Calculated properties

Formula & Space group & observed & Functional & Remark & Atomic volume [Å³/atom] \\
\hline
Al3GaN4 & P-43m & - & SevenNet-l3i5 (machine-learned potential) & - & 10.9 \\
ZnSiSb$_2$ & No. 156 & - & DFT-LDA & - & 27.2 \\
MgAg$_2$ & No. 71 & - & PET-OMAD-S (machine-learned potential) & - & 17.2 \\
PtNiAl$_3$ & No. 156 & - & r2SCAN+rVV10 & - & 14.7 \\
GaAs & R-3m & GaAs (F-43m): volume 22.59 Å³/atom (diffraction) & GGA-PBEsol & - & 23.3 \\
rock-salt TiN & Fm-3m & volume 9.51 Å³/atom (diffraction) & r²SCAN & - & 9.5 \\
Al$_2$NP & No. 160 & - & DFT-LDA & - & 14.6 \\
BiSbTe$_3$ & No. 160 & - & PET-OMat-S+D3(BJ) (machine-learned potential) & - & 32.9 \\
TlPbI3 & Cmcm & volume 40.81 Å³/atom (diffraction) & AM05 & - & 40.5 \\
Y$_2$ScAlN$_4$ & No. 8 & - & MACE-MPA-0 (machine-learned potential) & - & 12.4 \\
BN & No. 216 & volume 5.91 Å³/atom (diffraction) & SCAN & - & 5.9 \\
TiW & No. 65 & - & r²SCAN & - & 16.0 \\
H$_5$As$_2$PO$_{10}$ & No. 2 & - & rev-vdW-DF2 & - & 9.7 \\
TiCoCuAl & No. 25 & - & r²SCAN & - & 13.0 \\
In$_2$PSb & No. 156 & - & GGA-PBE & - & 31.3 \\
YSc$_4$N$_5$ & No. 12 & - & PET-OMat-S+D3(BJ) (machine-learned potential) & - & 11.9 \\
La$_3$In & No. 225 & La3In (Pm-3m): volume 32.88 Å³/atom (diffraction) & GGA-PBE & - & 33.0 \\
4H-SrMnO3 & P63/mmc & volume 11.64 Å³/atom (diffraction) & SevenNet-l3i5 (machine-learned potential) & not the ground state & 12.3 \\
CsRbCd$_2$Br$_6$ & No. 225 & - & GGA-PBEsol & - & 32.8 \\
MgAgN & No. 62 & - & PET-OMAD-S (machine-learned potential) & - & 13.0 \\
double perovskite Ba$_2$CaMoO$_6$ & - & volume 14.71 Å³/atom (diffraction) & SevenNet-l3i5 (machine-learned potential) & - & 15.4 \\
3R-MoSSe & No. 160 & - & MACE-MPA-0+D3(BJ) (machine-learned potential) & - & 18.6 \\
Ag$_2$IBr & No. 123 & - & AM05 & - & 25.4 \\
TaSiAs & No. 129 & volume 16.03 Å³/atom (diffraction) & GGA-PBEsol & - & 15.8 \\